| Compound | Space group | System | Functional | Remark | Result | observed |
|---|---|---|---|---|---|---|
| LiBiCl₆ | R3̄ | - | HSE06+D3(BJ) | - | calculated minimum direct band gap 1.782 eV | - |
| La₂ScBiO₆ | Fm3̄m | - | MACE-MPA-0 (machine-learned potential) | - | volume 15 Å³ per atom | - |
| Ga₂Se₂Te | - | 2D slab, lattice parameters set to Sb₂Se₂Te values | r2SCAN | - | calculated band gap 0.0 eV | - |
| NaAg₃Cr₂O₆ | Pc | - | PBE+U | - | formation energy -1.3 eV per atom | - |
| cubic CdF₂ | - | - | PBEsol | - | harmonic mean of the directional hole effective masses 2.740 m_e | - |
| GaAlO₃ | R3m | - | TPSS | - | formation energy -1.9 eV per atom | - |
| zinc-blende Si₀.₅Ge₀.₅ | - | - | SCAN | without LO-TO splitting | highest Γ-point phonon frequency 419 1/cm | Si0.5Ge0.5 (diamond-type random alloy, Fd-3m): highest zone-centre phonon = 490 cm⁻¹ (film, 300 K, Raman scattering) |
| Sc3CoC4 | Immm | -3% uniaxial strain along [100] | r2SCAN | - | largest Sc–ligand distance in the first coordination shell 2.371 Å; ⟨ε_⊥⟩ 0.760 % | - |
| WSeTe | P6̄m2 | ordered P6̄m2 structure with 7% unlike-atom pairs | r2SCAN | doubtful: it includes the strain energy of another functional's geometry | energy relative to the P6̄m2 ordering with 0% unlike pairs -0.570 meV/atom | - |
| Cs₅RbF₆ | P3̄m1 | - | PBEsol | - | bulk modulus B_0 26 GPa | - |
| ilmenite-type ZnTiO3 | R-3 | - | PBEsol | - | static relative permittivity 25 | static permittivity = 21 (ceramic, at microwave frequency) |
| RuNiGe₄ | R3̄m | +1% (112̄0) biaxial strain | PBE | - | DOS near E_F (about ±0.2 eV) 0.477 states/eV per atom; strain energy 1.149 meV/atom; average of the two in-plane principal stresses (tension taken as positive) 1.042 GPa | - |
| Sr2In3As3 | P4mm | - | PET-OMat-S (machine-learned potential) | - | bulk modulus B_0 26 GPa | - |
| delta2-MoN | - | +1.5% strain along the [11̄00] axis, no transverse cell relaxation | PBEsol | - | DOS near E_F (about ±0.2 eV) 0.473 states/eV per atom; Fermi-surface average of v_F 6.856 10⁵ m/s; strain energy 3.822 meV/atom; uniaxial tensile stress (negative in compression) 8.732 GPa | - |
| Ba₂CaWO₆ | I4/m | - | PBE0@PBE | - | calculated band gap 5.5 eV | optical gap = 3.6 eV (at room temperature, from the onset of optical absorption) |
| 4H-Cu | P63/mmc | - | PBE | - | Fermi-surface average of v_F 9.710 10⁵ m/s | - |